crystal & symmetry & case & measured & method & remark & result \\
\hline
nickelous oxide & P42/mmc & - & NiO (Fm-3m): volume = 9.08 Å³/atom (diffraction) & DFT (PBE) & - & volume per atom 10.1 Å^3/atom \\
zinc-blende CdS & F-43m & -3% uniaxial strain along [001] & - & PET-OMAD-S (machine-learned potential) & - & strain energy per atom 1.655 meV/atom; longitudinal stress in uniaxial tension (+) or compression (−) -0.697 GPa \\
CaSrAsI & Pmm2 & - & - & DFT (PBEsol) & - & orientationally averaged effective hole mass (harmonic average) 0.848 m_e \\
Zn3GeO4 & R3m & (0001) in-plane biaxial strain of +1.5%, no out-of-plane cell relaxation & - & r2SCAN+rVV10 & - & strain energy per atom 5.236 meV/atom; average of the two in-plane principal stresses (tension taken as positive) 4.630 GPa \\
ordered NaTa0.5Nb0.5O3 & Pmm2 & - & - & DFT (PBEsol) & doubtful & average electron effective mass 0.41 m_e \\
TiSnBa2O6 & P4/mmm & pressurized to 2 GPa & - & r2SCAN meta-GGA & doubtful & orientationally averaged effective hole mass (harmonic average) 1.453 m_e \\
In3AsSb2 & I-4m2 & - & - & SCAN & - & volume per atom 32.5 Å^3/atom \\
KRbAu2O4 & Amm2 & -1% biaxial strain in the (001) plane & - & PBE+D3 & doubtful: it relaxed to a cell whose proportions differ from the given one's by over 8% & strain energy per atom 1.203 meV/atom; average of the two in-plane principal stresses (tension taken as positive) -0.981 GPa \\
ordered Hf0.75Zr0.25S1.25Se0.75 & Cm & under biaxial strain of -1% in the (100) plane & - & r2SCAN+D3(BJ) & - & a-axis length 25.01 Å; b-axis lattice constant 3.647 Å; unit-cell parameter c 6.312 Å; crystal density 6.094 g/cc; nearest-neighbor distance averaged over all atoms 2.565 Å; minimum distance from Zr to its nearest neighbors 2.547 Å \\
1T-tantalum disulphide & - & - & TaS2 (P63/mmc): plasma energy = 2.98 eV (roughly, in the basal plane, from the integrated optical conductivity, on a single crystal), plasma energy = 2.98 eV (single crystal, in the basal plane, in-plane reflectivity) & PBE+D3(BJ) & - & electronic density of states near the Fermi level (within about 0.2 eV) 0.465 states/eV per atom; average Fermi velocity 5.600 10⁵ m/s; direction-averaged Drude plasma frequency 4.851 eV; ab-plane unscreened plasma frequency 5.667 eV; ħω_p,c 2.523 eV; orientation-averaged ρλ product 12.68 10⁻¹⁶ Ω m² \\
Li2ClBr & R-3m & +1.5% shear strain between [1-100] and [0001] & - & DFT (PBE) & without LO-TO splitting & highest Γ-point phonon frequency 369 1/cm \\
ordered SnS0.5Se0.5 & P21/m & - & - & WC & - & calculated VBM–CBM gap 0.51 eV \\
TiSrO2Se & Pmm2 & - & - & HSE06 hybrid DFT & - & calculated lowest direct bandgap 2.268 eV \\
Co6Ti2Ta & C222 & - & - & MACE-MPA-0 (machine-learned potential) & - & E_f -0.18 eV atom⁻¹ \\
AgLi5O2S & P4/mmm & - & - & PBE0@PBE & - & calculated lowest direct bandgap 4.321 eV \\
hcp palladium & P63/mmc & - & Pd (fcc, Fm-3m): transverse speed of sound = 1900 m/s, Debye temperature = 275 K (calorimetric, approximate) & DFT (PBE) & - & transverse elastic wave velocity in the polycrystal 1.742 km/s; ΘD (elastic) 236.2 K \\
Cu2AgCo & Pmm2 & +1.6% [001] uniaxial strain & - & AM05 & - & volume per atom 12.6 Å^3/atom \\
SnMn3N & R-3m & pressurized to 8 GPa & SnMn3N (perovskite, Pm-3m) at ambient pressure: saturation moment per atom = 0.396 μB (ferromagnetic, per Mn atom) & DFT-LDA & - & net magnetization 0.00 μB per atom \\
AgCu2La2 & P4/mbm & constrained to the La2Cu2In lattice & - & PBE+D3 & doubtful & electronic density of states near the Fermi level (within about 0.2 eV) 0.617 states/eV per atom \\
ordered HgS0.5Se0.5 & P1 & - & - & DFT (PBEsol) & - & volume per atom 27.2 Å^3/atom \\
chalcopyrite lithium selenoindate & - & - & LiInSe2 (Pna21): band gap = 2.86 eV & WC & - & calculated VBM–CBM gap 1.61 eV \\
Ag3Zn3Sn2 & Pmm2 & - & - & PET-MAD-S 1.6 (machine-learned potential) & doubtful: it relaxed to a cell whose proportions differ from the given one's by over 8%; without LO-TO splitting & highest Γ-point phonon frequency 169 1/cm \\
Ti2TaZrSi4 & Pmmm & pressurized to 8 GPa & - & DFT (PBEsol) & - & a-axis length 3.585 Å; b-axis lattice constant 4.312 Å; unit-cell parameter c 7.531 Å; crystal density 6.850 g/cc; nearest-neighbor distance averaged over all atoms 2.584 Å; minimum distance from Si to its nearest neighbors 2.568 Å \\
ZrSnSe4 & - & sheet, +0.5% uniaxial strain along a shortest lattice vector & - & DFT (PBEsol) & - & a-axis length 3.730 Å; b-axis lattice constant 6.656 Å; nearest-neighbor distance averaged over all atoms 2.684 Å; geometric thickness (center to center of the outermost atoms) 3.191 Å; minimum distance from Zr to its nearest neighbors 2.675 Å; distance from zirconium to the furthest atom in its first coordination sphere 2.710 Å \\
AlScYN3 & Imm2 & pressurized to 4 GPa & - & DFT (PBEsol) & - & a-axis length 3.123 Å; b-axis lattice constant 4.593 Å; unit-cell parameter c 9.383 Å; crystal density 5.005 g/cc; nearest-neighbor distance averaged over all atoms 2.141 Å; minimum distance from N to its nearest neighbors 2.067 Å \\
ordered VTa0.5Nb0.5Se4 & C2/m & - & - & DFT-LDA & - & crystal density 7.206 g/cc; nearest-neighbor distance averaged over all atoms 2.449 Å; a-axis length 11.08 Å; b-axis lattice constant 6.631 Å; unit-cell parameter c 6.320 Å; β (conventional cell) 90.42 degrees \\
GeHf5N8 & Pm & - & - & MACE-MPA-0 (machine-learned potential) & without LO-TO splitting & highest Γ-point phonon frequency 698 1/cm \\
TlLa3 & Pm-3m & under biaxial strain of +0.5% in the (001) plane & unstrained TlLa3 (Pm-3m): volume = 32.39 Å³/atom (diffraction) & PET-MAD-S 1.6 (machine-learned potential) & - & volume per atom 32.7 Å^3/atom \\
L12 Ni3Fe & - & - & - & SevenNet-0 (machine-learned potential) & - & bulk modulus B 174 GPa \\
ordered Sn0.4Ge0.6 & Cm & under biaxial strain of +2.25% in the (001) plane & - & r2SCAN meta-GGA & - & electronic density of states near the Fermi level (within about 0.2 eV) 0.038 states/eV per atom; strain energy per atom 8.968 meV/atom; average of the two in-plane principal stresses (tension taken as positive) 2.351 GPa \\
RuSnN2 & R3m & - & - & rev-vdW-DF2 & - & electronic density of states near the Fermi level (within about 0.2 eV) 0.416 states/eV per atom; average Fermi velocity 2.623 10⁵ m/s \\
ScY3Si6N8O6 & Cm & +0.5% [100] uniaxial strain & - & DFT (PBEsol) & - & volume per atom 11.5 Å^3/atom \\